Compound & Space group & Case & Theory & Atomic volume [Å^3/atom] & expt. \\
\hline
AlGaPAs & Pmc21 & pressure: 1.5 GPa & DFT (PBEsol) & 21 & - \\
GeSi7 & Pmm2 & - & DFT (PBEsol) & 20 & - \\
cubic Laves phase ZrV2 & - & - & PET-OMAD-S (machine-learned potential) & 16 & volume = 17.15 Å³/atom (diffraction) \\
Sn2P & I41/amd & +1.5% (001) biaxial strain & PET-MAD-S 1.6 (machine-learned potential) & 24 & - \\
LiO & P42/mmc & - & DFT (PBEsol) & 10 & LiO (P63/mmc): volume = 8.47 Å³/atom (diffraction) \\
Hg3STe2 & P3m1 & uniaxially strained by +0.75% along [0001] & DFT-LDA & 31 & - \\
SiGe & P-6m2 & at 2 GPa & DFT (PBE) & 22 & - \\
TaAl5 & R-3c & - & DFT-LDA & 16 & - \\